[HSE06@PBE] Ta2O5(110) surface [Cmmm, no. 65], 11.1 Å slab: calculated Eg^dir = 4.752 eV [experiment: bulk Ta2O5 (Amm2): band gap 4.0 eV (powder, diffuse reflectance)]
[MACE-MPA-0 (machine-learned potential)] MgCd3Zn2O6 [Cm, no. 8]: Voigt–Reuss–Hill shear modulus = 41.59 GPa, E_Hill = 111.7 GPa, ω_max(Γ) of the simulation cell = 468.8 cm⁻¹, alloy formation enthalpy from the C2/m parent compounds Mg2ZnO3 and Cd2ZnO3 = 34.02 meV/atom, polycrystalline Poisson's ratio ν (Hill average) = 0.343, aggregate compressional wave velocity VP = 5.057 km s⁻¹
[PBEsol] KCl, (110)-oriented film, film thickness ~9 Å: ionization energy = 5.86 eV
[LDA] Ti3S5Se [P3m1, no. 156], As replacing S (AsS) (site 2 of 5), 1 of 20 replaced: DOS near EF (about ±0.4 eV) = 0.302 states/eV per atom
[r2SCAN] Ge2TeSSe2, neutral antisite S on the Ge sublattice (SGe) (next to 2 S and 4 Se) in a sheet, periodic cell with 36 atoms: vacuum work function = 5.49 eV
[PBEsol] HfTiO4(010) surface [Pc, no. 7], 14.2 Å slab: ionization energy = 7.54 eV
[PBEsol] Fe3Sn [P63/mmc], (0001) surface, 4.3 Å film: magnetic moment = 1.81 μB/atom
[PBE] SrCo2As2 [I4/mmm], (101) surface, 11.3 Å film: vacuum work function = 4.23 eV